First-principles data

Calculations on C28H16N2 (C2/c, no. 15) with r²SCAN+D3(BJ) yield a volume of 9.9 Å³/atom. When it is measured, the volume is 10.38 Å³/atom (190 K, diffraction).
With DFT-r2SCAN, we obtain for Pb2LaTaO6 (R-3, no. 148) a volume of 15.6 Å³/atom.
Calculations on MgBe2Zn2S5 (R3m, no. 160) (R3m chemical order, 20% hetero-pairs) with DFT-HSE06 yield a volume of 18.1 Å³/atom.
With DFT-HSE06, we obtain for CsAlTe2 (Immm, no. 71) (external pressure of 2 GPa) a volume of 37.3 Å³/atom.
With DFT-PBEsol, we obtain for Sn3Sb (I-42d, no. 122) a volume of 27.3 Å³/atom.
Calculations on V2W2Mo3 (C2/m) with DFT-r2SCAN yield a volume of 15.1 Å³/atom.
Calculations on Nb11W (Immm) with HISS yield a volume of 17.7 Å³/atom.
Calculations on Fe6GaIn (P4/mmm, no. 123) with PET-OMat-S (machine-learned potential) yield a volume of 13.0 Å³/atom.
With DFT-HSE06, we obtain for PbBi2HfO6 (R3, no. 146) a volume of 15.9 Å³/atom.
With MACE-MPA-0 (machine-learned potential), we obtain for BeZnO2 (I-42d, no. 122) a volume of 9.3 Å³/atom.
With DFT-r2SCAN, we obtain for Ga4Al2As3P3 (P3m1, no. 156) a volume of 21.5 Å³/atom.
Calculations on Pb6S2SeTe3 (C2/m, no. 12) (under biaxial strain of -0.75% in the (001) plane) with DFT-PBEsol yield a volume of 29.6 Å³/atom.
Calculations on CuInGaTe4 (P222, no. 16) with SevenNet-0 (machine-learned potential) (remark: doubtful: it relaxed to a cell whose proportions differ from the given one's by over 8%) yield a volume of 32.2 Å³/atom.
Calculations on RbReO3Cl (P21/m) with DFT-PBEsol (remark: doubtful: it relaxed to a cell whose proportions differ from the given one's by over 8%) yield a volume of 20.5 Å³/atom.
Calculations on CdCu7O8 (P3m1, no. 156) with PET-OMat-S (machine-learned potential) yield a volume of 12.2 Å³/atom.
With OFR2, we obtain for PtTe2 (P-3m1) (-2% biaxial strain in the (0001) plane) a volume of 24.4 Å³/atom. Experiment gives unstrained PtTe2 (P-3m1) a volume of 24.43 Å³/atom (diffraction).